Simulation summary

## TaNi3 (Pmmn)
r²SCAN results
lattice parameter a: 4.207 angstrom
b lattice parameter: 5.060 angstrom
unit-cell parameter c: 4.506 angstrom
ρ_calc: 12.36 g/cc
average nearest-neighbor distance ⟨dNN⟩: 2.504 angstrom
experimental value: a = 4.24, b = 5.1, c = 4.52 Å (diffraction, on the paper's own axes)

## rhombohedral Cu2NiLa (R-3m, rhombohedral)
optB86b-vdW results
calculated VBM–CBM gap: 0.00 eV

## monoclinic PtTi2S4Se2 (C2/m, monoclinic)
rVV10 results
remark: doubtful: the gap is so narrow that the bands may be crossed or inverted
calculated VBM–CBM gap: 0.13 eV

## orthorhombic CsFr3Br4Cl4 (Amm2, orthorhombic)
PET-MAD-S 1.6 (machine-learned potential) results
remark: without LO-TO splitting
highest phonon wavenumber at q = 0 (without LO–TO splitting): 250 cm⁻¹

## hexagonal CdBaOTe (P63mc, hexagonal)
GGA-PBEsol results
B0: 44 GPa

## rhombohedral VTa2C2 (R-3m, rhombohedral)
DFT-LDA results
near-Fermi-level density of states (DOS, window half-width ≈ 0.2 eV): 0.385 states/eV per atom

## rhombohedral Al3InBN5 (R3m, rhombohedral)
r²SCAN+SOC results
remark: doubtful: it includes the strain energy of another functional's geometry
formation energy per atom: -0.92 eV per atom

## cubic Ta3Si (Pm-3m, cubic)
AM05 results
cell volume per atom: 16.4 Å³/atom

## tetragonal Na2FrAsS4 (I-42m, tetragonal), (100) in-plane biaxial strain of +1.5%
HSE results
calculated minimum direct energy gap: 3.344 eV

## tetragonal Cu2Si (P4/nmm, tetragonal)
r²SCAN+SOC results
cell volume per atom: 12.7 Å³/atom

## tetragonal Cs2N3I (P4/mbm, tetragonal)
HSE06+BSE results
binding energy of the lowest zero-momentum exciton: 2.525 eV
RI at 589 nm (incl. excitons): 1.844

## monoclinic ordered Mg0.25Zn0.75S0.5Te0.5 (C2, monoclinic), +0.8% uniaxial deformation along [100]
GGA-PBEsol results
cell volume per atom: 24.2 Å³/atom